First-principles data

Ti4CN3 in C2/m
functional: GFN1-xTB (tight binding)
remark: without LO-TO splitting
maximum zone-center phonon frequency (no LO-TO splitting): 538 cm^-1

GaSc2AlN4 in P2/m
functional: PET-OMAD-S (machine-learned potential)
remark: without LO-TO splitting
maximum zone-center phonon frequency (no LO-TO splitting): 660 cm^-1

trigonal ordered In0.5Al0.5N in P3m1, +2% biaxial strain in (11-20), no Poisson relaxation
functional: DFT-PBEsol
remark: without LO-TO splitting
maximum zone-center phonon frequency (no LO-TO splitting): 662 cm^-1

wurtzite Si0.5Ge0.5, -2.25% axial strain along [1-100] at fixed cross-section
functional: PET-MAD-S 1.6 (machine-learned potential)
remark: without LO-TO splitting
maximum zone-center phonon frequency (no LO-TO splitting): 422 cm^-1
measured: Si0.5Ge0.5 (diamond-type random alloy, Fd-3m): highest zone-centre phonon = 490 cm⁻¹ (film, 300 K, Raman scattering)

rosiaite (lead metaantimonate)
functional: DFT-PBEsol
remark: without LO-TO splitting
maximum zone-center phonon frequency (no LO-TO splitting): 640 cm^-1

hexagonal cobalt(II) selenide (CoSe) in P6_3/mmc
functional: PET-OMat-S (machine-learned potential)
remark: without LO-TO splitting
maximum zone-center phonon frequency (no LO-TO splitting): 226 cm^-1

Sc2InAlN4 in P4/mmm
functional: PET-OMat-S+D3(BJ) (machine-learned potential)
remark: without LO-TO splitting
maximum zone-center phonon frequency (no LO-TO splitting): 754 cm^-1

trigonal tin dioxide (SnO2) in P3_221
functional: rev-vdW-DF2
remark: without LO-TO splitting
maximum zone-center phonon frequency (no LO-TO splitting): 688 cm^-1
measured: SnO2 (rutile, P42/mnm): highest zone-centre phonon = 782 cm⁻¹ (single crystal, B2g, Raman active)

brucite (MgH2O2), shear strain of +2.25% between the [0001] and [1-100] directions
functional: rev-vdW-DF2
remark: doubtful; without LO-TO splitting
maximum zone-center phonon frequency (no LO-TO splitting): 3622 cm^-1
measured: unstrained MgH2O2 (brucite, P-3m1): highest zone-centre phonon = 3698 cm⁻¹ (A2u O-H stretch, IR-active)

rhombohedral aluminum antimonide (AlSb) in R-3m, at 8 gigapascals
functional: DFT-r2SCAN
remark: without LO-TO splitting
maximum zone-center phonon frequency (no LO-TO splitting): 234 cm^-1
measured: AlSb (F-43m) at ambient pressure: highest zone-centre phonon = 319 cm⁻¹ (infrared reststrahlen reflectivity)

trigonal GaAl2PAs2 in P3m1, at 0.5 gigapascals
functional: DFT-PBEsol
remark: without LO-TO splitting
maximum zone-center phonon frequency (no LO-TO splitting): 424 cm^-1

orthorhombic hafnium titanium zirconium silicide (HfTi2ZrSi4) in Pmmm
functional: PET-OMAD-S (machine-learned potential)
remark: without LO-TO splitting
maximum zone-center phonon frequency (no LO-TO splitting): 362 cm^-1

tetragonal tungsten disilicide, -2.25% axial strain along [100] at fixed cross-section
functional: DFT-PBE
remark: doubtful: differences from other cells or methods may come from unequal k-meshes, smearings or other settings; without LO-TO splitting
maximum zone-center phonon frequency (no LO-TO splitting): 437 cm^-1
measured: WSi2 (I4/mmm): highest zone-centre phonon = 450 cm⁻¹ (film, Raman scattering)

tetragonal ordered Sn0.125Si0.375Ge0.5 in P-4m2, +0.8% [001] uniaxial strain
functional: GFN1-xTB (tight binding)
remark: without LO-TO splitting
maximum zone-center phonon frequency (no LO-TO splitting): 341 cm^-1

orthorhombic ordered Ta0.5Nb0.5Bi in Imm2
functional: DFT-PBE
remark: without LO-TO splitting
maximum zone-center phonon frequency (no LO-TO splitting): 197 cm^-1

rhombohedral Sr2SiCO6 in R32, +1% isotropic strain within the (0001) plane
functional: PET-OMat-S (machine-learned potential)
remark: without LO-TO splitting
maximum zone-center phonon frequency (no LO-TO splitting): 1342 cm^-1